We ran HSE06 hybrid DFT on MgZrSn (#129) and found that its calculated bandgap is 0.0 eV.
We ran DFT-LDA on a neutral Zr vacancy defect (VZr) in ScZrSi (#189) (27-atom host supercell) and found that its mean density of states in a window of roughly ±0.4 eV centred on E$_{F}$ is 1.010 states/eV per atom.
When a nanosheet of InGa$_{5}$TeSe$_{5}$ (#8) (1L) is calculated with HSE12s, the calculated minimum direct energy gap is 2.624 eV.
When B on the O site (BO) in Fe$_{3}$AuO (#63) (1 out of 6) is calculated with HISS, the cell spin magnetic moment is 60.19 Bohr magnetons and the maximum atom-resolved spin moment is 3.438 Bohr magnetons.
When Mn$_{2}$FePtNi$_{4}$Pd$_{4}$ (#1) is calculated with HSE06 hybrid DFT (remark: doubtful: it includes the strain energy of another functional's geometry), the formation energy per atom is -0.4 eV per atom.
We ran r2SCAN-L on Ru on the Mo site (RuMo) in MoO$_{3}$-II (1 out of 8) (remark: doubtful: it includes the strain energy of another functional's geometry) and found that its substitutional energy is 5.3 eV.
When Zn on the Al site (ZnAl) in La$_{5}$Pd$_{2}$Al (#69) (1 out of 4) is calculated with DFT (PBEsol), the mean density of states in a window of roughly ±0.4 eV centred on E$_{F}$ is 1.158 states/eV per atom.
We ran HSE06 hybrid DFT on Bi on the Cd site (BiCd) (site 2 of 3) in Cd$_{2}$HgS$_{3}$ (#1) (1 out of 12) and found that its calculated largest spacing between adjacent energy levels near the Fermi level is 1.480 eV and its calculated highest occupied to lowest unoccupied eigenvalue gap is 0.000 eV.
We ran DFT (PBEsol) on the (010) surface of Au9Sn (C2/m) (8.3 Å film) and found that its mean density of states in a window of roughly ±0.2 eV centred on E$_{F}$ is 0.346 states/eV per atom.
We ran r2SCAN+D3(BJ)-ATM on the (110) surface of Sc4AuGa3 (P4/mmm) (11.8 Å film) and found that its work function Φ is 4.0 eV.
When a neutral As vacancy defect (VAs) in BaNbAs (#129) (48-atom host supercell) is calculated with HISS, the mean density of states in a window of roughly ±0.4 eV centred on E$_{F}$ is 0.410 states/eV per atom.
We ran MACE-MPA-0 (machine-learned potential) on the (100) surface of ThCr2Si2-type SrCo2Si2 (I4/mmm) (3.9 Å film) and found that its E$_{surf}$ is 1.4 J/m².
When a neutral B interstitial (B$_{i}$) in PtPd$_{8}$ (#139) (27-atom host supercell) is calculated with HSE06 hybrid DFT, the mean density of states in a window of roughly ±0.4 eV centred on E$_{F}$ is 1.138 states/eV per atom.
When P substituting for Si (site 4 of 6) in Si11C (P-4m2) (1 in 44) is calculated with HSE06 hybrid DFT, the substitutional energy is 0.1 eV.
When TiVS$_{4}$ (#109) is calculated with MACE-MPA-0 (machine-learned potential), the cell volume per atom is 18 A^3/atom.
We ran DFT (PBEsol) on ordered KInAs$_{0.5}$P$_{0.5}$ (#2) (remark: doubtful: it relaxed to a cell whose proportions differ from the given one's by over 8%) and found that its harmonic mean of the directional hole effective masses is 0.833 mₑ, its maximum zone-centre phonon frequency ω$_{max}$ of the modelled cell is 259.3 cm^-1 and its mixing energy relative to KInP and KInAs in the C2/m structure is 1.103 meV atom⁻¹.
We ran r2SCAN meta-GGA on Ca7ZnRu2O12 (R32) (remark: doubtful) and found that its mean density of states in a window of roughly ±0.4 eV centred on E$_{F}$ is 0.170 states/eV per atom.
When a neutral Ir vacancy defect (VIr) in SrIr$_{2}$B$_{2}$ (#70) (pure-element reservoirs, 30-atom supercell) is calculated with DFT (PBEsol), the E$_{form}$ is 3.1 eV.
When a neutral Te-on-Pt antisite (TePt) in PtPd$_{2}$Te$_{3}$Se$_{3}$ (#156) (pure-element reservoirs, 36-atom supercell) is calculated with MACE-MPA-0 (machine-learned potential), the E$_{form}$ is 1.6 eV.
We ran DFT (PBEsol) on the (101) facet of ThCr2Si2-type LaCo$_{2}$P$_{2}$ (10.6 Å thick film) and found that its mean density of states in a window of roughly ±0.2 eV centred on E$_{F}$ is 0.812 states/eV per atom and its maximum atom-resolved spin moment is 0.000 Bohr magnetons.
We ran vdW-DF on TiPdIn (#189) (remark: doubtful) and found that its magnetization M is 0.1 μB/atom.
When MnP-type PtSi is calculated with rMS-RPBEl, the cell volume per atom is 15 A^3/atom. In the lab, it shows a volume of 14.79 Å³/atom (diffraction).
When a neutral Al-on-Ga antisite in CoGa2Al6 (P31m) (54-atom cell, from the pure elements) is calculated with AM05 (remark: doubtful: it includes the strain energy of another functional's geometry), the E$_{form}$ is 0.3 eV.
We ran HSE06 hybrid DFT on a thin film exposing the (100) face of PdGa$_{3}$ (thickness ≈ 8 Å) and found that its work function Φ is 4.0 eV.
When Rh$_{3}$NiGa$_{2}$ (#164) is calculated with HSE06 hybrid DFT, the calculated bandgap is 0.0 eV.
When Br on the S site (BrS) (next to 4 Cd) in ordered Cd$_{0.8}$Zn$_{0.2}$S (#82) (1 out of 15) is calculated with HSE06 hybrid DFT (remark: doubtful: it includes the strain energy of another functional's geometry), the substitutional energy is 1.2 eV.
When Ga on the Mg site (GaMg) in MgO (#225) (1 out of 16) is calculated with HSE06 hybrid DFT, the calculated largest spacing between adjacent energy levels near the Fermi level is 4.094 eV, the calculated highest occupied to lowest unoccupied eigenvalue gap is 0.509 eV, the cell spin magnetic moment is 1 Bohr magnetons and the maximum atom-resolved spin moment is 0.426 Bohr magnetons. In experiments on undoped MgO (magnesia, Fm-3m), the band gap is 7.8 eV.
We ran rev-vdW-DF2 on the (10-10) facet of LaPdSn (#189) (19.7 Å thick film) and found that its mean density of states in a window of roughly ±0.2 eV centred on E$_{F}$ is 0.462 states/eV per atom.
When the (010) facet of PtPd$_{5}$ (#12) (4.1 Å thick film) is calculated with TM, the mean density of states in a window of roughly ±0.2 eV centred on E$_{F}$ is 2.728 states/eV per atom.
We ran LAK on a neutral Al vacancy (12-fold site) in FeAl2 (Fd-3m) (24-atom cell, Al-rich) (remark: doubtful: it includes the strain energy of another functional's geometry) and found that its E$_{form}$ is 1.9 eV.
We ran HSE06 hybrid DFT on the (100) facet of Mg$_{2}$C$_{3}$ (#12) (4.7 Å thick film) and found that its calculated bandgap is 2.2 eV.
We ran SOGGA on a thin film exposing the (100) face of SnTe$_{5}$ (roughly 11 Å in thickness, outermost Te sites occupied by Se) and found that its work function Φ is 5.4 eV.